Simulation summary

formula & space group & functional & cell volume per atom [Å³ per atom] & expt. \\
\hline
3R-MoSe2 & R3m & r2SCAN+rVV10 & 20.7 & - \\
Sc$_2$Te$_3$ & No. 167 & r2SCAN+rVV10 & 30.1 & Sc2Te3 (Fddd): volume = 29.41 Å³/atom (298 K, diffraction) \\
AlTaMoO6 & P21/c & r2SCAN+rVV10 & 10.5 & - \\
MoNb$_3$Y$_{12}$O$_{27}$N & No. 1 & HSE06 & 13.2 & - \\
Au$_4$Ta$_3$Ti$_6$C$_6$ & No. 166 & r²SCAN & 13.2 & - \\
HfTi3Ge7TcF32 & Cm & r2SCAN+rVV10 & 14.6 & - \\
Mn3Pd & Pm-3n & r²SCAN & 14.8 & - \\
AlIn$_2$Zn$_4$Li$_3$S$_{10}$ & No. 1 & r2SCAN+rVV10 & 20.5 & - \\
Ni2SiP5 & C2/m & r²SCAN & 14.9 & - \\
Cu8Ni4Fe3AlS16 & I-42m & r²SCAN & 17.5 & - \\
MgBaTe$_2$ & No. 166 & r2SCAN+rVV10 & 33.9 & - \\
In$_3$Ni & No. 63 & r²SCAN & 20.0 & - \\
Mo6Ni3GeN2 & C2 & r²SCAN & 12.4 & - \\
Hf4Cu7ZnSi8 & P-42m & r²SCAN & 14.2 & - \\
NiTi$_7$V$_7$O$_{28}$P & No. 1 & r2SCAN+U & 12.1 & - \\
titanite-type CaSi$_2$O$_5$ & - & r2SCAN+rVV10 & 10.0 & volume = 10.00 Å³/atom (diffraction) \\
Re$_2$O$_5$F & No. 123 & r²SCAN & 13.5 & - \\
Li2CaO2 & P-3m1 & r²SCAN & 10.4 & - \\
Pb$_2$Cu$_2$Nb$_3$ & No. 65 & r²SCAN & 20.2 & - \\
TaTi$_2$C$_3$ & No. 12 & r²SCAN & 10.5 & - \\
Al4IrF15 & R-3c & r²SCAN & 10.9 & - \\
CuSrSbSeS$_2$ & No. 31 & r2SCAN+rVV10 & 23.8 & - \\
Cd$_2$O$_4$C & No. 62 & HSE06 & 13.2 & - \\
Y$_4$LaBaO$_8$ & No. 31 & PBEsol & 14.7 & - \\